{"compound": "Au4InSb", "space_group": "F-43m", "system": "pressure: 8 GPa", "method": "DFT-PBE", "cell volume per atom [Å³/atom]": 20}
{"compound": "RuMn", "space_group": "Cmmm", "method": "DFT-PBE", "remark": "not the ground state", "cell volume per atom [Å³/atom]": 14}
{"compound": "PbSnO2Te", "space_group": "I4mm", "method": "r2SCAN+rVV10", "cell volume per atom [Å³/atom]": 19}
{"compound": "Ta5NbC6", "space_group": "P-6", "method": "DFT-PBE", "cell volume per atom [Å³/atom]": 12}
{"compound": "ordered SnS0.5Se0.5", "space_group": "Pmn2_1", "method": "DFT (LDA)", "cell volume per atom [Å³/atom]": 25}
{"compound": "Gd3ZnGaS7", "space_group": "P6_3", "method": "PBE+U", "cell volume per atom [Å³/atom]": 22}
{"compound": "W3Hf2Si10", "space_group": "C2/m", "method": "DFT-PBE", "cell volume per atom [Å³/atom]": 15}
{"compound": "InAlPSb", "space_group": "P3m1", "system": "-2.4% isotropic strain within the (10-10) plane", "method": "SevenNet-l3i5 (machine-learned potential)", "cell volume per atom [Å³/atom]": 27}
{"compound": "WTiMo2Se8", "space_group": "Pmm2", "method": "optB88-vdW", "cell volume per atom [Å³/atom]": 22}
{"compound": "ordered Ni2Ge0.75Si0.25", "space_group": "Imm2", "method": "DFT-r2SCAN", "cell volume per atom [Å³/atom]": 11}
{"compound": "Ga3NPAs", "space_group": "P3m1", "method": "MACE-MPA-0 (machine-learned potential)", "cell volume per atom [Å³/atom]": 19}
{"compound": "Ga6AlN7", "space_group": "C2/m", "system": "+1% isotropic strain within the (100) plane", "method": "DFT-r2SCAN", "cell volume per atom [Å³/atom]": 9}
{"compound": "SnPb3Se4", "space_group": "Cmmm", "system": "-1.5% biaxial strain in the (001) plane", "method": "GFN1-xTB (tight binding)", "cell volume per atom [Å³/atom]": 25}
{"compound": "Cu2GaAlO4", "space_group": "P-3m1", "system": "-1% uniaxial strain along [0001]", "method": "PET-MAD-S 1.6+D3(BJ) (machine-learned potential)", "cell volume per atom [Å³/atom]": 10}
{"compound": "Nb2CN", "space_group": "P4/mmm", "method": "DFT-PBE", "cell volume per atom [Å³/atom]": 11}
{"compound": "FePtNi2", "space_group": "P-6m2", "method": "DFT-PBE", "cell volume per atom [Å³/atom]": 13}
{"compound": "PbCdSSe", "space_group": "P63mc", "method": "rev-vdW-DF2", "cell volume per atom [Å³/atom]": 29}
{"compound": "SnGeSi2O8", "space_group": "C2", "method": "DFT-PBE", "cell volume per atom [Å³/atom]": 16}
{"compound": "simple cubic bismuth", "space_group": "Pm-3m", "experiment": "Bi (R-3m): volume 34.99 Å³/atom (4 K, diffraction)", "method": "DFT-PBEsol", "cell volume per atom [Å³/atom]": 33}
{"compound": "Ag5CuSn2", "space_group": "Pmm2", "method": "DFT-PBEsol", "cell volume per atom [Å³/atom]": 17}
{"compound": "PdPtCo2O4", "space_group": "C2/m", "method": "SevenNet-l3i5 (machine-learned potential)", "cell volume per atom [Å³/atom]": 11}
{"compound": "MgCd3Zn2S6", "space_group": "P3m1", "method": "PET-MAD-S 1.6 (machine-learned potential)", "cell volume per atom [Å³/atom]": 23}
{"compound": "Co", "space_group": "Fm-3m", "system": "at 20 GPa", "experiment": "Co (Fm-3m) at ambient pressure: volume 11.13 Å³/atom (291 K, diffraction)", "method": "DFT-r2SCAN", "cell volume per atom [Å³/atom]": 10}
{"compound": "ordered TiSi0.5Ge0.5", "space_group": "Pmmm", "system": "uniaxially strained by -3% along [001]", "method": "DFT (LDA)", "cell volume per atom [Å³/atom]": 14}